Calculated properties

We ran r²SCAN+rVV10 on Mn₂Cd₅Ga (Pbam) and found that its volume is 19 Å³/atom.
We ran r2SCAN meta-GGA on Pu₄SeS₃ (Pm3̄m) and found that its volume is 23 Å³/atom.
When unstrained Li2TiF6 (P42/mnm) is measured, the volume is 10.64 Å³/atom (diffraction). When trirutile-type Li₂TiF₆ (+2.4% (100) biaxial strain) is calculated with GGA-PBEsol, the volume is 11 Å³/atom.
When KVTe₂O₈ (C2/m) is calculated with SevenNet-l3i5 (machine-learned potential), the volume is 17 Å³/atom.
We ran GGA-PBEsol on Pd₃ZnO₆ (Cmmm) (-1.5% uniaxial strain parallel to [010]) and found that its volume is 11 Å³/atom.
When Hf₄NiPd₇Al₄ (P4̄3m) is calculated with HSE06 hybrid DFT, the volume is 16 Å³/atom.
When HgReF₆ (R3̄) is calculated with GGA-PBEsol (remark: doubtful), the volume is 19 Å³/atom.
When RuCoAg₂Al₆ (P3m1) is calculated with r²SCAN+rVV10+SOC, the volume is 16 Å³/atom.
We ran r²SCAN+D3(BJ)-ATM+SOC on Al₅N₃As₂ (C2) and found that its volume is 14 Å³/atom.
In experiments on unstrained CaMoO4 (I41/a), the volume is 12.99 Å³/atom (298 K, diffraction). We ran SevenNet-0 (machine-learned potential) on scheelite-type CaMoO4 (I41/a) (-0.8% biaxial strain in the (100) plane) and found that its volume is 13 Å³/atom.
In the lab, unstrained Ti3Cu (P4/mmm) shows a volume of 15.53 Å³/atom (diffraction). We ran EAM (force field) on Ti₃Cu (Pm3̄m) (+0.5% (110) biaxial strain) and found that its volume is 16 Å³/atom.
We ran HSE06+D3 on Bi₄Te₄SeS (P2/m) (-0.75% uniaxial strain parallel to [010]) and found that its volume is 32 Å³/atom.